Compound  Symmetry  System  Theory  Atomic volume [Å³ per atom]  measured
TiTaRu<sub>2</sub>Si<sub>4</sub>  P2/m, monoclinic  -  PET-OMat-S (machine-learned potential)  14.6  -
ordered Ge<sub>2.5</sub>Si<sub>0.5</sub>N<sub>4</sub>  R-3m, rhombohedral  -  PET-OMAD-S (machine-learned potential)  9.6  -
wurtzite ZnTe  P63mc  -3% uniaxial strain along [0001]  PBEsol  27.5  unstrained ZnTe (P63mc): volume = 27.59 Å³/atom (diffraction)
Na2H3CO4F  P21/m  -1% biaxial strain in the (010) plane  r²SCAN  9.5  -
HfZrS<sub>2</sub>Se<sub>2</sub>  P3m1, trigonal  +2.4% biaxial strain parallel to (0001)  LDA  23.0  -
wurtzite CdTe  P63mc  +1.5% uniaxial strain along [1-100]  PBE  36.7  unstrained CdTe (F-43m): volume = 34.01 Å³/atom (diffraction)
Fe3NiSi  P213  +1.2% biaxial strain in the (001) plane  PBEsol  11.0  -
AuCuV2Te4  P-6m2  -  PET-OMat-S (machine-learned potential)  27.8  -
alpha-quartz SiO2  P3221  at 4.5 GPa  non-SCC DFTB (tight binding)  10.9  SiO2 (P3121) at ambient pressure: volume = 12.62 Å³/atom (diffraction)
RuCoIrPtSi8  Pmm2  +2.4% biaxial strain in the (001) plane  PBEsol  14.8  -
Ge<sub>2</sub>InGaTe<sub>5</sub>  P3m1, trigonal  +1.5% biaxial strain parallel to (0001)  rev-vdW-DF2  28.6  -
HfTiO4  I-4m2  +1% biaxial strain in the (001) plane  LDA+U  12.5  -
ZrTiInC  P-6m2, hexagonal  -  PBEsol  16.2  -
NbMo3  Cmmm  +1% uniaxial strain along [010]  r²SCAN  16.2  -
lonsdaleite Ge  -  -  PBE  23.9  Ge (Fd-3m): volume = 22.64 Å³/atom (298 K, diffraction)
TiWAl6  Cmmm  -  PBEsol  15.1  -